Simulation summary

| compound | symmetry | functional | remark | calculated VBM–CBM gap [eV] | measured |
|---|---|---|---|---|---|
| Cu2GaBSe4 | I-4 | HSE06 | - | 2.16 | - |
| BaPbCl2F2 | P4mm | HSE06 | - | 5.08 | - |
| Pb2ZrTiO6 | I4mm | HSE06 | - | 3.40 | - |
| Y2TeS2 | Immm | r2SCAN+rVV10 | - | 2.14 | - |
| NaInGeSe4 | P21/c | DD-RSH-CAM with spin-orbit coupling | - | 3.19 | - |
| thallium mercury technetium telluride (Tl16Hg7TcTe16) | P1 | r2SCAN | - | 0.58 | - |
| Li2SbF5 | Cm | HSE06 | - | 6.55 | - |
| zirconium oxide (Zr6O11) | Pmm2 | DD-r2SCANH with spin-orbit coupling | - | 1.47 | - |
| yttrium niobium vanadium oxide (Y8NbV7O32) | I-4 | B3LYP | - | 4.71 | - |
| ErAgGe | P-62m | r2SCAN | 4f levels left out | 0.00 | band gap 0 eV (metallic, no gap) |
| BaSrGdBiO6 | P-1 | HSE06 | - | 3.59 | - |
| Cs2LiVO4 | Cmc21 | HSE06 | - | 5.64 | optical gap 3.7 eV (at an unstated temperature, by diffuse reflectance, on a polycrystalline sample) |
| ordered ZnTe0.2S0.8 | I-4m2 | DD-r2SCANH with spin-orbit coupling | - | 2.47 | - |
| LiZnBO3 | Cc | DD-RSH-CAM with spin-orbit coupling | - | 7.86 | - |
| TbCuAsO | P4/nmm | HSE06 | 4f levels left out | 0.00 | - |
| titanium vanadium nitride (Ti7VN8) | Fm-3m | r2SCAN | - | 0.00 | - |
| NaCa3Al5SiO13 | P1 | r2SCAN | - | 4.16 | - |
| lithium copper oxide (LiCuO) | I4/mmm | HSE06 | - | 2.29 | - |
| lutetium zinc indium oxide (Lu6ZnIn5O18) | Cm | r2SCANh | - | 0.83 | - |
| ordered Mg0.5Zn0.5Te0.5Se0.5 | R3m | HSE06+D3 | - | 2.66 | - |
| TcGaSi | I4/mmm | HSE06 | - | 0.00 | - |
| bismuth scandium oxide (Bi3ScO6) | R-3 | HSE06 | - | 2.99 | - |
| copper tin phosphide (Cu3SnP7) | P21/m | HSEsol | - | 1.06 | - |
| BaAl2Te4 | P4/nbm | r2SCAN+rVV10 | - | 1.93 | - |